{"formula": "B1 C1 Mg1(11-20) slab", "sg": "P-6m2", "case": "5.7 Å film", "xc": "PW91", "electron work function [eV]": 3.37}
{"formula": "ordered Sn0.25Ge0.75", "sg": "P-4m2", "xc": "GFN1-xTB (tight binding)", "volume per atom [A^3/atom]": 26.1}
{"formula": "ordered AlP0.75Sb0.25", "sg": "Cm", "case": "neutral phosphorus antisite on the aluminum site (site 4 of 4), 32-atom cell, from the pure elements", "xc": "LAK", "remark": "doubtful: it includes the strain energy of another functional's geometry", "defect formation enthalpy ΔH_f [eV]": 3.68}
{"formula": "As2 O1 Si2(010) slab", "sg": "Cmc21", "case": "12.6 Å film", "xc": "PBEsol", "IP [eV]": 5.04}
{"formula": "In1 O4 Sc1 Zn1", "sg": "R3m", "case": "boron on the zinc site, 1 in 4", "xc": "r2SCAN", "lattice parameter along the a axis [Å]": 3.461, "cell length c [Å]": 25.55, "average distance from the impurity site to the 4 nearest atoms [Å]": 1.506, "volumetric strain based on volume per atom [%]": -0.619}
{"formula": "B2 YIr", "sg": "Pm-3m", "xc": "SevenNet-0 (machine-learned potential)", "volume per atom [A^3/atom]": 20.3, "measured": "volume 19.65 Å³/atom (diffraction)"}
{"formula": "C5 Pb2 Si3", "sg": "C2", "xc": "PET-OMat-S (machine-learned potential)", "polycrystalline shear modulus in the Voigt-Reuss-Hill approximation [GPa]": 117.2, "modulus of elasticity (Hill average) [GPa]": 280.6}
{"formula": "C15 HfW2", "case": "neutral hafnium vacancy, 24-atom cell, W-rich", "xc": "PBEsol", "defect formation enthalpy ΔH_f [eV]": 6.12}
{"formula": "Ga5BAs6", "sg": "P3m1", "case": "neutral Li interstitial, 48-atom cell", "xc": "PBE+D3(BJ)", "remark": "doubtful", "net spin magnetisation per cell [μ_B]": 0.991}
{"formula": "Nb3Cl8", "sg": "P-3m1", "case": "sheet, 2 layers", "xc": "LDA", "electron work function [eV]": 4.88}
{"formula": "beta-PbO", "sg": "Pbcm", "case": "sheet, 1 layer", "xc": "LDA", "electron affinity [eV]": 2.47}
{"formula": "CaPd3O4", "sg": "Pm-3n", "xc": "r2SCAN", "DOS within ~0.4 eV of E_F [states/eV per atom]": 0.159}
{"formula": "orthorhombic ZnGeN2(100) slab", "case": "8.3 Å film", "xc": "PBE", "mean nearest-neighbour distance [Å]": 1.851, "slab thickness d between the centres of the outermost atoms [Å]": 6.685, "shortest interatomic distance [Å]": 1.769}
{"formula": "Sc2AlN3", "sg": "Immm", "case": "(001) surface, 4.6 Å film", "xc": "PBE", "surface energy [J m⁻²]": 2.94}
{"formula": "La1 O3 Y1(11-20) slab", "sg": "P3m1", "case": "7.6 Å film", "xc": "PBE", "calculated lowest direct bandgap [eV]": 3.092}
{"formula": "S5 Se1 Sn3", "sg": "Cm", "xc": "PBEsol+D3(BJ)", "harmonic mean of the directional hole effective masses [mₑ]": 0.753}
{"formula": "Ba1 Hf2 O6 Sn1", "sg": "Pmm2", "xc": "PBEsol", "lattice parameter along the a axis [Å]": 4.134, "b-axis length [Å]": 8.261, "cell length c [Å]": 4.154, "calculated density [g/cm^3]": 8.299, "mean nearest-neighbour distance [Å]": 2.154, "mean Hf–neighbor distance (6 nearest neighbors) [Å]": 2.080}
{"formula": "SnGeO4", "sg": "Cmmm", "case": "neutral O interstitial, 24-atom cell, from the pure elements", "xc": "AM05", "remark": "doubtful: it includes the strain energy of another functional's geometry", "defect formation enthalpy ΔH_f [eV]": 1.58}
{"formula": "half-Heusler MnNiAs(110) slab", "case": "10.0 Å film", "xc": "PBEsol", "remark": "doubtful: the average over energy may be far from the value at the Fermi level itself, and can even change the other way", "spin polarisation near the Fermi level [%]": 68.66}
{"formula": "CdSnPSb", "sg": "R3m", "case": "(11-20) surface, 4.4 Å film", "xc": "PBE+D3", "IP [eV]": 5.23}
{"formula": "Hf3 N6 Ti2 Zr1", "sg": "C2/m", "xc": "PBEsol", "DOS within ~0.4 eV of E_F [states/eV per atom]": 0.378}
{"formula": "Cu2 Mg1 Se4 Sn1(100) slab", "sg": "C2/m", "case": "19.0 Å film", "xc": "PBE+D3(BJ)", "DOS within ~0.2 eV of E_F [states/eV per atom]": 0.321}
{"formula": "Pb2SnS2Se", "sg": "P3m1", "case": "neutral Pb vacancy (next to 3 S and 3 Se), 24-atom cell", "xc": "PBE", "calculated max. energy gap near E_F [eV]": 0.390, "calculated gap between the highest occupied and lowest unoccupied levels [eV]": 0.390}
{"formula": "O5 Sn2 Zn1(001) slab", "sg": "Cmcm", "case": "15.4 Å film", "xc": "revTPSS", "calculated lowest direct bandgap [eV]": 1.056}